First-principles data

CsRbB2C14 (Cm), neutral B vacancy, 36-atom cell, from the pure elements by PBEsol → E_f 6.8 eV
tetragonal BiSi2NbO8 (I-4m2), (100) face, 10.3 Å thick by PBE → CBM depth below vacuum 4.8 eV
ScGa2AlN4 (Cm) by HSE06 (remark: doubtful: it includes the strain energy of another functional's geometry) → ΔH_mix relative to Sc3AlN4 (C2/m) and Ga3AlN4 (C2/m) 5.192 meV/atom
monoclinic HfZr2TiSi4 (Pm), Sc substitutional on Zr (site 1 of 2), substitution level 1/8 by PBE → average DOS within approximately ±0.4 eV of the Fermi level 0.364 states/eV per atom
monoclinic TaMoS2Se2 (Cm) by MS2 (remark: doubtful: it includes the strain energy of another functional's geometry) → formation energy from the elements -0.9 eV atom⁻¹
tetragonal TiAgAl2 (P4/mmm) by EAM (force field) (remark: doubtful: it relaxed to a cell whose proportions differ from the given one's by over 8%) → compression modulus 74 GPa
trigonal MoWN2 (P3m1), C substitutional on N (site 2 of 4), substitution level 1/16 by PBE → unit-cell parameter a 2.862 Å, unit cell dimension c 11.51 Å, average nearest-neighbor distance at the 6-coordinate dopant site 2.172 Å, volume change per atom 0.186 %
Hf6Al2CN (C2/m), (110) surface, 9.5 Å film by revPBE → average DOS within approximately ±0.2 eV of the Fermi level 0.820 states/eV per atom
rhombohedral Mg2CdZnO4 (R-3m), (11-20) face, 4.6 Å thick by PBE+D3(BJ) → electron work function 4.4 eV
rhombohedral Na4TlCl4Br (R-3m) by PET-OMAD-S (machine-learned potential) → isotropic shear modulus μ (Hill approximation) 12.69 GPa, Hill-averaged Young's modulus 32.09 GPa, stiffness matrix element C11 36.72 GPa, stiffness matrix element C12 12.45 GPa, stiffness matrix element C13 16.91 GPa, stiffness matrix element C33 38.99 GPa
rhombohedral Al4C3 (R-3m), Mg substituting for Al (site 1 of 2), 1 in 16 by PBEsol → substitution energy 2.4 eV
hexagonal In2SeS (P63mc), 2D slab, 2L by LDA → theoretical E_gap 1.0 eV
Cu2Ag2SO (Cmm2) by r2SCAN (remark: doubtful: the cell and its end members may not have kept one structure) → ΔH_mix relative to Ag4SO (P-43m) and Cu4SO (P-43m) -26.23 meV/atom
rhombohedral Bi2Te2S (R3m) by HSE06@PBE → theoretical lowest direct bandgap 0.963 eV [lab value: Bi2Te2S (R-3m): band gap = 0.22 eV (polycrystal, from the Seebeck coefficient against temperature)]
rock salt RbF, (001) face, 5.7 Å thick by PBE → surface energy σ 0.1 J/m²
trigonal ZrTe2 (P-3m1) by LDA → volume per atom 28 Å³ per atom
Ta3Cl8, 2D slab by LDA → electron work function 4.3 eV
zinc-blende GaP (F-43m), (110) surface, 13.5 Å film by PBE → theoretical E_gap 1.1 eV [lab value: bulk GaP (zincblende, F-43m): band gap = 2.25 eV (300 K)]
monoclinic TaSe2 (C2/m) by SevenNet-0 (machine-learned potential) (remark: doubtful: it includes the strain energy of another functional's geometry) → formation energy from the elements -0.8 eV atom⁻¹
orthorhombic BaSr2Zr2SnO9 (Cmmm) by TPSS (remark: doubtful: it includes the strain energy of another functional's geometry) → formation energy from the elements -3.0 eV atom⁻¹
antifluorite Ir2P, (111) face, 16.1 Å thick by PBE (remark: doubtful) → average DOS within approximately ±0.2 eV of the Fermi level 0.359 states/eV per atom
Mg5In (P-62m) by PBE → volume per atom 23 Å³ per atom
monoclinic Sn2Ge3Si3 (Pm), neutral Ge antisite on the Sn site (site 1 of 2), 32-atom supercell, referenced to the pure elements by SevenNet-0 (machine-learned potential) → E_f -0.3 eV
InBr (Cmcm), Zn substituting for In, 1 in 12 by MACE-MPA-0 (machine-learned potential) (remark: doubtful: it relaxed to a cell whose proportions differ from the given one's by over 8%) → substitution energy 1.0 eV
monoclinic PdNi3GeSi (P21/m), (010) face, 7.5 Å thick by LDA → electron work function 4.9 eV
Co3Pd2, (001) thin film, film thickness ~8 Å, {210}-oriented with respect to the parent cubic axes, Ni in place of the outermost Pd by PBEsol → electron work function 4.6 eV
delta-GaSe (P63mc), 2D slab, 3L by HSE06 → theoretical lowest direct bandgap 2.122 eV [lab value: GaSe (P63mc): band gap = 3.5 eV (film, 1 layer, 77 K, scanning tunnelling spectroscopy)]
orthorhombic WMo (Cmmm), (010) face, 9.0 Å thick by r2SCAN → average DOS within approximately ±0.2 eV of the Fermi level 0.752 states/eV per atom
trigonal In6PAs3Sb2 (P3m1), Sn substitutional on In (site 1 of 6), substitution level 1/18 by PBE → unit-cell parameter a 4.469 Å, unit cell dimension c 21.69 Å, average nearest-neighbor distance at the 4-coordinate dopant site 2.762 Å, volume change per atom 0.790 %
IrSnO4 (Cmmm), (100) surface, 10.0 Å film by SevenNet-l3i5 (machine-learned potential) → surface energy σ 1.3 J/m²
orthorhombic La2Ti2O7 (Cmc21), In substitutional on Ti (site 2 of 2), substitution level 1/8 by LDA (remark: doubtful: it includes the strain energy of another functional's geometry) → substitution energy 7.5 eV
xenotime-type ScAsO4 by PBE → theoretical E_gap 3.7 eV